First-principles data

crystal	symmetry	case	method	remark	result	experimental value
tetragonal TaFeGa5	P4/mmm	-	PET-OMat-S (machine-learned potential)	without LO-TO splitting	highest-frequency Γ mode without LO–TO splitting 292 cm-1	-
orthorhombic Nb3InC	Cmcm	-	PET-OMat-S (machine-learned potential)	-	ΔEf -0.30 eV per atom	-
monoclinic AgCo4Ni3	C2/m	-	r²SCAN	-	DOS within ~0.2 eV of EF 1.007 states/eV per atom; spin polarization P close to the Fermi level -72.39 %; largest atomic spin magnetic moment 1.960 μ_B	-
monoclinic C6H3Cl3	C2/c	(001) biaxial strain, ε = -1.6%	HSE06+D3	-	distance from H to its farthest first-shell neighbor 1.082 Å; lattice strain Δd/d0 of the (001) planes 1.620 %	-
hexagonal WSe2	P-6m2	-	evGW@r2SCAN	-	calculated VBM–CBM gap 1.97 eV	WSe2 (P-6m2): optical gap 1.74 eV (film, 1 layer, 0 K, photoluminescence of the neutral exciton)
cubic Ti3Pb	Pm-3m	-	PBEsol+SOC	-	DOS within ~0.2 eV of EF 1.585 states/eV per atom	-
Ti4Mn2Rh4Au2Al3Ga	Fmm2	-	PET-OMAD-S (machine-learned potential)	-	volume 13.9 Å³/atom	-
tetragonal Mn2IrCo2PdGa2	P-4m2	pressurized to 8 GPa	optB86b-vdW	-	DOS within ~0.2 eV of EF 0.372 states/eV per atom; spin polarization P close to the Fermi level 56.57 %; largest atomic spin magnetic moment 3.200 μ_B	-
Ga5NPAs3	Cm	-	r²SCAN	-	calculated VBM–CBM gap 0.25 eV	-
ZrMnPd6	P4/mmm	-	GGA-PBEsol	-	ΔEf -0.53 eV per atom	-
tetragonal Au2ZnSnS4	I-42m	-	PBEsol+U	-	volume 22.0 Å³/atom	-
rhombohedral Zr2CoNiSi2	R-3m	-	AM05	doubtful: it includes the strain energy of another functional's geometry	ΔEf -0.37 eV per atom	-